Sn2Zn2SbP3 (P222_1) by r2SCAN meta-GGA (remark: without LO-TO splitting) -> highest zone-center phonon frequency 328 cm⁻¹
GeSi2O6 (C2) by r2SCAN meta-GGA (remark: without LO-TO splitting) -> highest zone-center phonon frequency 1116 cm⁻¹
wolframite WNiO4 by r2SCAN meta-GGA (remark: without LO-TO splitting) -> highest zone-center phonon frequency 874 cm⁻¹ [measured: highest zone-centre phonon = 887 cm⁻¹ (powder, Raman scattering)]
BaMg2S3 (Immm) by r2SCAN+rVV10 (remark: without LO-TO splitting) -> highest zone-center phonon frequency 350 cm⁻¹
SrZrO3 (Pnma) by PBE0 (remark: without LO-TO splitting) -> highest zone-center phonon frequency 799 cm⁻¹
Bi2Si3O9 (P63/m) by HSE06 hybrid DFT (remark: without LO-TO splitting) -> highest zone-center phonon frequency 1083 cm⁻¹
Ga2SrSb2O7 (R32) by HSE06 hybrid DFT (remark: without LO-TO splitting) -> highest zone-center phonon frequency 893 cm⁻¹
Ti2Pr2O5S2 (I4/mmm) by r2SCANh (remark: without LO-TO splitting) -> highest zone-center phonon frequency 906 cm⁻¹
Y3AlO6 (Cmc21) by r2SCAN0 (remark: without LO-TO splitting) -> highest zone-center phonon frequency 778 cm⁻¹
wurtsalt ZnZrN2 (P3m1) by r2SCAN meta-GGA (remark: without LO-TO splitting) -> highest zone-center phonon frequency 687 cm⁻¹
Zn2BaO3 (Pna2_1) by r2SCAN meta-GGA (remark: without LO-TO splitting) -> highest zone-center phonon frequency 593 cm⁻¹
α-PbO2-type GeO2 (Pbcn) by r2SCANh (remark: without LO-TO splitting) -> highest zone-center phonon frequency 842 cm⁻¹ [measured: GeO2 (rutile, P42/mnm): highest zone-centre phonon = 870 cm⁻¹ (single crystal, B2g, Raman)]
Cs3SbS3 (P2_13) by r2SCAN+rVV10 (remark: without LO-TO splitting) -> highest zone-center phonon frequency 340 cm⁻¹
Ag2S3 (C2/c) by HSE06 hybrid DFT (remark: without LO-TO splitting) -> highest zone-center phonon frequency 493 cm⁻¹
TaCu2AgS4 (P-42m) by r2SCANh (remark: without LO-TO splitting) -> highest zone-center phonon frequency 422 cm⁻¹
CoBaKF6 (F-43m) by r2SCAN+U (remark: without LO-TO splitting) -> highest zone-center phonon frequency 585 cm⁻¹
Na3Sr2TaO6 (Fddd) by PBE0 (remark: without LO-TO splitting) -> highest zone-center phonon frequency 679 cm⁻¹
Ga4CdBaO8 (P-31m) by r2SCANh (remark: without LO-TO splitting) -> highest zone-center phonon frequency 853 cm⁻¹
CsBa2Ta3O10 (P4/mmm) by r2SCANh (remark: without LO-TO splitting) -> highest zone-center phonon frequency 965 cm⁻¹
WO5P (Pna2_1) by r2SCAN+U (remark: without LO-TO splitting) -> highest zone-center phonon frequency 1258 cm⁻¹
cubic SnBaO3 by r2SCAN0 (remark: without LO-TO splitting) -> highest zone-center phonon frequency 645 cm⁻¹ [measured: highest zone-centre phonon = 723 cm⁻¹ (cubic perovskite, single crystal, LO3 mode, flux-grown, far-IR spectroscopy)]
Ruddlesden–Popper Sn2Ba3O7 by r2SCANh (remark: without LO-TO splitting) -> highest zone-center phonon frequency 671 cm⁻¹
V4Ti2O9 (P-3c1) by r2SCAN+U (remark: without LO-TO splitting) -> highest zone-center phonon frequency 667 cm⁻¹
CoNi4O8 (C2/m) by HSE06 hybrid DFT (remark: without LO-TO splitting) -> highest zone-center phonon frequency 697 cm⁻¹
Ba5As2O2 (P4/mmm) by r2SCAN meta-GGA (remark: without LO-TO splitting) -> highest zone-center phonon frequency 359 cm⁻¹
chalcopyrite SnMgP2 by HSEsol (remark: without LO-TO splitting) -> highest zone-center phonon frequency 374 cm⁻¹
ZnAlSbTe (R3m) by HSE06 hybrid DFT (remark: without LO-TO splitting) -> highest zone-center phonon frequency 323 cm⁻¹
HfSr2O4 (P4_2/ncm) by r2SCAN0 (remark: without LO-TO splitting) -> highest zone-center phonon frequency 846 cm⁻¹
MgZnSnO4 (Imma) by r2SCANh (remark: without LO-TO splitting) -> highest zone-center phonon frequency 671 cm⁻¹
Al2GeTe (I-42d) by HSEsol (remark: without LO-TO splitting) -> highest zone-center phonon frequency 396 cm⁻¹
NbDyO4 (I4_1/amd) by r2SCAN meta-GGA (remark: without LO-TO splitting) -> highest zone-center phonon frequency 912 cm⁻¹
Hf2Ba3O7 (I4/mmm) by PBE0 (remark: without LO-TO splitting) -> highest zone-center phonon frequency 681 cm⁻¹